Calculated properties

Compound & Symmetry & Case & Functional & Result & measured \\
\hline
Ga4Tl4Se7Te & P3m1, no. 156 & - & HSE06+D3(BJ) & calculated minimum direct energy gap 0.286 eV & - \\
Ga8N4As3Sb & P3m1, no. 156 & - & r2SCAN & calculated Eg 0.00 eV & - \\
Mg2Ni2Al & Immm & - & r2SCAN & crystallographic density Dx 4.253 g cm⁻³; average nearest-neighbor distance 2.486 Å; lattice constant a 3.826 Å; b lattice parameter 5.109 Å; unit-cell edge length c 7.709 Å; average Mg-site bond length (15 nearest neighbors) 2.965 Å & - \\
C6H5NO3 & P2_1/m, no. 11 & at 4 GPa & HSE06+D3 & cell volume per atom 8.3 Å3/atom & C6H5NO3 (P21/m) at ambient pressure: volume = 9.91 Å³/atom (125 K, diffraction) \\
BaPdGa6 & P4/mmm & +2% biaxial strain in the (001) plane & PET-OMAD-S (machine-learned potential) & cell volume per atom 20.3 Å3/atom & - \\
HgSbAs & P3m1, no. 156 & - & PBEsol & minimum optical phonon frequency ω_min at the Γ point (imaginary modes negative) 69.99 cm-1 & - \\
TiGeO4 & I-4, no. 82 & - & r2SCAN & VRH shear modulus G 11.31 GPa; Young's modulus (Voigt–Reuss–Hill average) 24.70 GPa; C11 34.91 GPa; C12 -16.66 GPa; C13 5.72 GPa & - \\
GaCr4Te4Se4 & F-43m, no. 216 & fixed Mo4GaTe4Se4 cell & MS1 & density of states within about 0.4 eV of the Fermi energy 0.233 states/eV per atom; DOS spin polarization near EF 80.43 %; largest local spin magnetic moment μ_spin 2.936 μB & - \\